Simulation summary

Task: estimate the Meep, on r2SCAN+U with the gap of HSE06 result for cubic CaCu3O4 (#223).
Answer: wire-grid polarisation extinction ratio for 248 nm light 14.5 dB and wire-grid polarizer transmittance at 248 nm 58 %

Task: estimate the r2SCAN+rVV10 result for Cs2(NO3)(N3) (R3m).
Answer: magnetic moment per atom 0.00 Bohr magnetons per atom

Task: estimate the HSEsol result for rhombohedral LaSc3C3 (#161).
Answer: calculated smallest direct band-gap energy E_g,dir 0.96 eV, calculated band gap including spin-orbit coupling 0.94 eV, D_calc 4.91 g cm⁻³ and formation energy with respect to competing phases 175 meV atom⁻¹

Q: What does r²SCAN give for the (211) face of cubic HfO2 (#205) (remark: perhaps lowered by a distortion)?
A: The specific surface energy is 1.34 J/m2.

Q: What does HSE give for Be2SeS (I-42d)?
A: The calculated smallest direct band-gap energy E_g,dir is 3.69 eV and the calculated band gap including spin-orbit coupling is 3.61 eV.

Task: estimate the r²SCAN result for hexagonal RaNbO3 (#194).
Answer: E_form -2.41 eV per atom

Q: What does r2SCAN+rVV10 give for the (001) surface of CdZn3Se4 (P21)?
A: The specific surface energy is 0.50 J/m2.

Task: estimate the GGA-PBEsol result for the (100) face of tetragonal CaPdSi3 (#107).
Answer: specific surface energy 1.00 J/m2

Q: What does optB88-vdW give for rhombohedral MoTeSe (#160)?
A: The D_calc is 7.13 g cm⁻³ and the formation energy with respect to competing phases is 23 meV atom⁻¹.

Task: estimate the HSE result for koechlinite (Bi2MoO6).
Answer: calculated smallest direct band-gap energy E_g,dir 3.25 eV

Q: What does an independent-particle absorption spectrum (r2SCAN, shifted to G0W0's gap) give for LiLuMg18Se16S4 (P3m1) (gap: G0W0, wavelength: 589, thickness: 500)?
A: The calculated absorption onset offset E_onset − E_g is 3.06 eV, the refractive index n (λ = 589 nm) is 2.35 and the optical anisotropy Δn (589 nm) is 0.015.

Q: What does r²SCAN give for tetragonal YTaRu2Os2Sn2 (#115)?
A: The magnetic moment per atom is 0.00 Bohr magnetons per atom.

Task: estimate the r2SCAN+U result for tetragonal NbV3O10 (#75).
Answer: D_calc 3.77 g cm⁻³ and formation energy with respect to competing phases 13 meV atom⁻¹

Task: estimate the r2SCAN+rVV10 result for Bi4S5 (I4/m).
Answer: volume per atom 27.1 Å3/atom

Task: estimate the r2SCAN+rVV10 result for tetragonal GeS2 (I-42d).
Answer: volume per atom 23.3 Å3/atom
As measured, GeS2 (I-42d) has a volume of 22.88 Å³/atom (diffraction).

Q: What does r2SCAN+rVV10, with independent particles give for cubic NiRhIn2 (#225)?
A: The k (film, λ = 193 nm) is 2.84, the film refractive index at 193 nm is 2.07 and the film thickness required to reach an optical density of 3 at 193 nm is 37 nm.

Task: estimate the HSE result for Be3Al2Si6O18 beryl.
Answer: calculated electronic band gap 7.24 eV
Experiment gives it a band gap of 8.9 eV (single crystal, 300 K, estimate from VUV reflection and luminescence excitation spectra).

Task: estimate the r²SCAN result for rhombohedral Zr2BS (#166).
Answer: bulk modulus 144 GPa

Q: What does r²SCAN give for tetragonal CoZn2Sn (#136)?
A: The volume per atom is 17.0 Å3/atom.

Q: What does r²SCAN give for tetragonal Sr4PtAs2 (#122)?
A: The E_form is -1.20 eV per atom.

Q: What does r²SCAN give for hexagonal LaZn2 (#194)?
A: The volume per atom is 20.8 Å3/atom.
Experiment gives LaZn2 (Imma) a volume of 23.00 Å³/atom (diffraction).

Task: estimate the r2SCAN+rVV10 result for the (01-11) face of trigonal LaMg2Bi2 (#164).
Answer: work function Φ 3.06 eV

Task: estimate the r²SCAN result for the (10-11) face of hexagonal Ba3Ir2O9 (#187) (remark: may be polar).
Answer: specific surface energy 0.68 J/m2

Task: estimate the r²SCAN result for Cs3TlHf2O6 (Ama2).
Answer: G 15 GPa and elastic modulus (E) 39 GPa